First-principles data

Q: What does MACE-MPA-0 (machine-learned potential) give for the (010) surface of PtPdGeSi (Pmc21) (6.2 Å film)?
A: The surface energy is 1.5 J/m².

Task: estimate the PBE result for the Ni3Pt(100) surface (No. 12) (4.2 Å thick film).
Answer: surface energy 1.8 J/m²

Q: What does LDA give for the AlGaO3(11-20) surface (No. 148) (7.3 Å thick film)?
A: The electron affinity (EA) is 5.1 eV.

Task: estimate the PBE result for the CuTa(11-20) surface (No. 187) (5.6 Å thick film).
Answer: surface energy 1.9 J/m²

Task: estimate the rev-vdW-DF2 result for a neutral Pd vacancy (site 1 of 2) in PdSeS (P21/c) (24-atom cell, from the pure elements).
Answer: formation energy E_f 1.4 eV

Task: estimate the PBE0@PBE result for cubic perovskite SnBaO3.
Answer: calculated E_g 3.3 eV
Experimentally, it has a band gap of 3.1 eV (perovskite).

Task: estimate the PBE result for the (11-20) surface of LaTiAl4 (P6/mmm) (4.5 Å film).
Answer: work function φ 4.2 eV

Q: What does r2SCAN give for Si substituting for Ge in Cu2Sb-type MnAlGe (P4/nmm) (25% Si)?
A: The cell length a is 3.838 Å, the unit-cell edge length c is 5.945 Å, the ⟨d_NN⟩ (dopant site, 9-fold coordination) is 2.592 Å and the lattice volume change on a per-atom basis is -1.621 %.

Q: What does r2SCAN give for antiferrodistortive TiSrO3?
A: The formation energy per atom is -3.5 eV per atom.
Measurements on TiSrO3 (perovskite, Pm-3m) find a formation enthalpy of -1653 kJ/mol (galvanic cell measurements).

Task: estimate the PBE+D3(BJ) result for Pb substituting for In (site 4 of 6) in In6Ga2Se5S3 (P3m1) (16.7% Pb).
Answer: cell length a 3.903 Å, unit-cell edge length c 32.59 Å, ⟨d_NN⟩ (dopant site, 4-fold coordination) 2.829 Å and lattice volume change on a per-atom basis 0.231 %

Task: estimate the r2SCAN result for the AlLiH4(110) surface (No. 215) (8.5 Å thick film) (remark: doubtful: it includes the strain energy of another functional's geometry).
Answer: surface energy 0.2 J/m²

Task: estimate the PBE result for the LiInO(110) surface (No. 123) (4.1 Å thick film).
Answer: surface energy 0.5 J/m²